Computed values

Crystal & Symmetry & Case & Method & Remark & Result & observed \\
\hline
Cd₅PbS₆ & R3 & - & r²SCAN & without LO-TO splitting & highest Γ-point phonon frequency 308 cm^-1 & - \\
Be₂P₃SbSi₂ & C2 & - & PBEsol & - & formation energy -0.23 eV per atom & - \\
YTeH & P-6m2 & - & MS-PBEl & - & hole effective mass mh* harmonically averaged over directions 0.209 mₑ & - \\
LiHg2BSe4 & I-4 & +3% biaxial strain in the (001) plane & PBE0 & without LO-TO splitting & highest Γ-point phonon frequency 565 cm^-1 & - \\
As₄Be₂SiSn & I4̄ & - & evGW0@r2SCAN & - & calculated Eg (direct) 1.649 eV & - \\
Pb2MnI6 & P-31m & - & rVV10 & - & lowest ω_opt(Γ) (< 0 if imaginary) 12.75 cm^-1 & - \\
KAlSe2 & I4/mcm & - & PBEsol & without LO-TO splitting & highest Γ-point phonon frequency 398 cm^-1 & - \\
Al₂CuPt & P6̄m2 & - & r²SCAN & doubtful & ⟨vF⟩ 7.089 10⁵ m/s & - \\
AgCuGeS₄Zn & I4̄ & - & r2SCAN+D3(BJ) & - & calculated Eg (direct) 0.787 eV & - \\
Al₅As₄Bi₃In₂ & R3m & - & PET-OMat-S (machine-learned potential) & - & formation energy -0.13 eV per atom & - \\
SO₂ (sulfur dioxide) & P2₁2₁2₁ & 4 GPa & r2SCAN+D3(BJ)-ATM & - & mean atomic volume 13.9 A^3/atom & SO2 (Aea2) at ambient pressure: volume 18.45 Å³/atom (143 K, diffraction) \\
HNaSi & P2₁/m & - & AM05 & - & mean atomic volume 16.8 A^3/atom & - \\
Hg3S2Se & R3m & - & LDA & - & calculated band gap Eg 0.00 eV & - \\
ClO₂Rb & Cmcm & +5.4% [001]/[100] shear strain & r2SCAN+D4 & - & strain energy 1.129 meV atom⁻¹; σ_shear 0.343 GPa & - \\
Cu₃Sc₃Se₈Si & P4̄ & (001) in-plane biaxial strain of -3.6%, no out-of-plane cell relaxation & PBEsol & - & lowest ω_opt(Γ) (< 0 if imaginary) -38.31 cm^-1 & - \\
K2SCl4 & I4/mmm & - & PBE0 & - & bulk modulus B 12 GPa & - \\
GeS₂Se₆Sn₃ & P3m1 & (0001) in-plane biaxial strain of +1.6%, no out-of-plane cell relaxation & rVV10 & without LO-TO splitting & highest Γ-point phonon frequency 284 cm^-1 & - \\
C₃N₆Y₂ & C2/m & (001) biaxial strain, ε = -4.5% & PBEsol & - & lowest ω_opt(Γ) (< 0 if imaginary) 118.1 cm^-1 & - \\
CHf₃N₃Nb & Pmmm & - & HSE06 & - & electronic density of states near the Fermi level (within about 0.2 eV) 0.243 states/eV per atom; modulus of rigidity (Hill average) 179.7 GPa; polycrystalline Young's modulus (Hill) 445.6 GPa; ν_VRH 0.240; longitudinal wave velocity of the polycrystalline aggregate 6.537 km s⁻¹; transverse acoustic velocity vT in polycrystalline form 3.825 km s⁻¹ & - \\
Al₂PtRu₃Ti₂ & P4/mmm & - & HSE06 & - & mean atomic volume 13.9 A^3/atom & - \\
BCl₂F & Cmcm & 3 GPa & HSE06+BSE & - & lowest direct exciton binding energy 2.728 eV; lowest dipole-allowed exciton energy 5.096 eV; refractive index at λ = 589 nm from the Bethe–Salpeter equation 1.746 & - \\
CaCd₄Zn₂ & I4/mmm & - & PBEsol & without LO-TO splitting & highest Γ-point phonon frequency 175 cm^-1 & - \\
galena (PbS) & Fm-3m & +3% uniaxial strain along [110], other dimensions held & rVV10 & without LO-TO splitting & highest Γ-point phonon frequency 57 cm^-1 & unstrained PbS (Fm-3m): highest zone-centre phonon 65 cm⁻¹ (at 300 K) \\
AlAs₂In₃P₂ & Amm2 & uniaxially strained by +1.5% along [001] & HSE06 & - & distance from P to its farthest first-shell neighbor 2.597 Å; mean transverse normal strain -0.502 % & - \\
Li₃PTe₄ & P4̄3m & - & PBEsol & doubtful: two programs disagree under PBEsol & orientation-averaged phonon thermal conductivity at 300 K 0.789 W/mK; directionally averaged lattice thermal conductivity at 300 K without isotope scattering 0.792 W/mK & - \\
Hf₂NTl & P6₃/mmc & - & PBEsol & - & electronic density of states near the Fermi level (within about 0.2 eV) 0.381 states/eV per atom; modulus of rigidity (Hill average) 84.97 GPa; polycrystalline Young's modulus (Hill) 215.3 GPa; C11 272.1 GPa; C12 81.69 GPa; C13 109.7 GPa & - \\
LaAgOS (lanthanum silver oxysulfide) & P4/nmm & - & PBE0 & - & calculated band gap Eg 3.12 eV & - \\
CuS & P63mc & -1.2% biaxial strain in the (0001) plane & r²SCAN & - & out-of-plane strain ε⊥ for the (0001) orientation 1.266 % & - \\
AgBr₂Cl₄Fr₂Y & I4/mmm & - & PET-MAD-S 1.6 (machine-learned potential) & - & bulk modulus B 25 GPa & - \\
quaternary Heusler CrFeCoGa & F-43m & - & optB86b-vdW & doubtful & mean atomic volume 11.7 A^3/atom & - \\
Ga₅InP₆ & Pmm2 & - & rev-vdW-DF2 & - & calculated band gap Eg 1.31 eV & - \\
MgTi2C & P63/mmc & - & PBEsol & - & mean atomic volume 15.2 A^3/atom & - \\